Computed values

| crystal | space group | experimental value | method | volume [Å³/atom] |
|---|---|---|---|---|
| LaSiTi | #129 | - | PET-OMAD-S (machine-learned potential) | 22.1 |
| AsMnPt$_5$ | #123 | - | r2SCAN | 15.8 |
| AsCu$_2$SbSr | #129 | - | SevenNet-0 (machine-learned potential) | 20.8 |
| O$_4$RhTa | #13 | - | r2SCAN | 11.0 |
| F$_4$HgNa$_2$ | #12 | - | r2SCAN | 14.8 |
| Al$_3$Ti$_4$ | #176 | - | PBEsol | 16.0 |
| Ga$_2$HgSe$_2$Te$_2$ | #1 | - | r2SCAN | 29.5 |
| alpha-NbPt$_3$ | - | NbPt3 (P21/m): volume 15.35 Å³/atom (diffraction) | BEEF-vdW | 16.1 |
| Cd$_2$Hg$_2$MgTe$_5$ | #44 | - | PET-OMAD-S (machine-learned potential) | 34.2 |
| Cd$_8$S$_3$Se$_4$Te | #156 | - | PET-OMAD-S+D3(BJ) (machine-learned potential) | 26.6 |
| Ba$_4$Bi$_5$PbSn | #6 | - | HISS | 38.3 |
| Co$_2$CuTa$_3$ | #123 | - | r2SCAN | 14.1 |